Compound  Symmetry  System  Theory  Computed band gap [eV]  measured
Mg4SeTe3  R3m  (0001) plane strained biaxially by -0.8%  HSE06  2.80  -
LuNa2GaS4  I-4  on the lattice of LuAg2GaS4  HSE06  4.14  -
MgZn2S3  I-4m2  -  LDA  2.23  -
Mg2Al2S3Te2  P-3m1  (0001) plane strained biaxially by -1.6%  rVV10  1.88  -
Cu3N (copper nitride)  Pm-3m  +2.4% (110) biaxial strain, out-of-plane dimension fixed  HSE06  1.09  unstrained Cu3N (Pm-3m): band gap = 1.75 eV
Mg2Zn3O5  I-4m2  under 1.5 GPa pressure  r²SCAN0  4.20  Zn0.6Mg0.4O (alloy, wurtzite, P63mc): optical gap = 4.35 eV (film, 298 K, direct-gap plot, excitonic edge, barrier layer, optical transmittance)
InGaS3  Cmc21  under uniaxial strain of -3% in the [100] direction  PBE0-1/3  4.19  unstrained InGaS3 (P61): band gap = 2.73 eV (imaging spectroscopic ellipsometry)
MgIr4Zn2Ga  P4/mmm  -  LDA  0.00  -